Simulation summary

At the PET-OMat-S (machine-learned potential) level, LiSbTe2 (P4mm) (remark: doubtful: the cell is unstable against strain in DFT) shows a c11 of 64.26 GPa, a c12 of 37.29 GPa, a c13 of 15.96 GPa, a c33 of 39.05 GPa and a c44 of -86.71 GPa.
According to GGA-PBEsol, ScCu2O4 (#88) has a DOS within ~0.4 eV of E_F of 0.413 states/eV per atom, a near-E_F spin polarization of 27.69 %, a Voigt–Reuss–Hill shear modulus of 58.62 GPa, an isotropic Young's modulus in the Voigt–Reuss–Hill (VRH) scheme of 159.1 GPa, a c11 of 268.0 GPa and a c12 of 135.1 GPa.
According to r²SCAN, LaSc5O9 (#8) (ε_[010] = -0.8%, uniaxial) has a mean atomic volume of 12.0 Å³/atom.
According to SCAN, ordered Hg0.5Zn0.5Se (#26) has a CBM effective mass of 0.04 m_e.
According to GGA-PBEsol, ordered TaSi0.5Ge1.5 (#8) has a formation energy from the elements of -0.32 eV per atom.
At the r²SCAN level, Ga5B3P8 (#160) shows a hole eff. mass (directional harmonic avg.) of 0.250 m_e.
At the r²SCAN level, Th2N2Se (#164) (ε_[1-100] = -2%, uniaxial) shows a length of lattice vector a of 3.989 Å, a lattice parameter c of 7.226 Å, a D_calc of 9.391 g cm⁻³, a mean nearest-neighbour (NN) spacing of 2.526 Å, a distance from thorium to the closest atom in its first coordination shell of 2.373 Å and a largest Th–ligand distance in the first coordination shell of 2.394 Å. In experiments on unstrained Th2N2Se (Ce2O2S type, P-3m1), the density is 9.43 g/cm³ (X-ray density, X-ray diffraction). In experiments on unstrained Th2N2Se (P-3m1), a = 4.029, c = 7.156 Å (X-ray diffraction).
At the DFT-LDA level, inverse Heusler Ti2CoSi (remark: without LO-TO splitting) shows an ω_max(Γ) of 340 1/cm.
At the optB88-vdW level, Ti2PtAl5 (Cmmm) shows a DOS within ~0.2 eV of E_F of 0.399 states/eV per atom.
At the GGA-PBEsol level, Ta5Pt (#12) (remark: without LO-TO splitting) shows an ω_max(Γ) of 186 1/cm.
According to DFT-LDA, ordered Si0.5Ge0.125Sn0.375 (#35) has a mean atomic volume of 24.4 Å³/atom.
According to MACE-MPA-0 (machine-learned potential), RbLaTl2Br6 (#146) (remark: without LO-TO splitting) has an ω_max(Γ) of 144 1/cm.
According to PET-OMAD-S+D3(BJ) (machine-learned potential), K2HgSiS2Se2 (C2) has a mean atomic volume of 23.9 Å³/atom.
At the HISS level, SrPt4Ag (#216) shows a bulk modulus of 154 GPa.
According to PET-MAD-S 1.6+D3(BJ) (machine-learned potential), Cs3La2ScS6 (Cm) has a polycrystalline shear wave velocity of 2.192 km/s and a Debye temperature from elastic wave velocities of 234.8 K.
According to r²SCAN, FePtCoNi5 (#123) has a frequency of the lowest Γ-point optical mode (negative values denote imaginary frequencies) of 119.1 1/cm.
At the HSE level, NbRu3 (#194) shows a calculated bandgap of 0.00 eV. Experiment gives NbRu3 (phase not stated) a band gap of 0 eV (a metal, no gap).
According to AFQMC, ordered AlP0.5Sb0.5 (#26) has a cohesive energy E_c of 3.857 eV per atom.
At the r²SCAN level, MgSc3O (#221) (strained +3% in shear between [110] and [001]) (remark: without LO-TO splitting) shows an ω_max(Γ) of 412 1/cm.
According to MACE-MPA-0 (machine-learned potential), Sc3As2Se (#71) (remark: without LO-TO splitting) has an ω_max(Γ) of 231 1/cm.
According to r2SCAN+D3(BJ)+SOC, AlB2-type HfB2 (#191) (+1.5% isotropic strain within the (10-10) plane) has a DOS within ~0.2 eV of E_F of 0.092 states/eV per atom, an E_strain of 8.596 meV/atom and an average in-plane stress (σ_xx + σ_yy)/2 (tensile > 0) of 9.147 GPa.
According to HSE06+D3(BJ), ScSiTe3 (P-31m) has a frequency of the lowest Γ-point optical mode (negative values denote imaginary frequencies) of 60.17 1/cm.
At the GGA-PBEsol level, cubic SrHfO3 (10 GPa) (remark: without LO-TO splitting) shows an ω_max(Γ) of 662 1/cm.
At the PBEsol+DMFT level, Mn2Al2SiGe (Imma) shows a largest local d moment surviving at long times in the paramagnet of 1.946 μB and an instantaneous d-shell moment (maximum over sites) of 2.572 μB.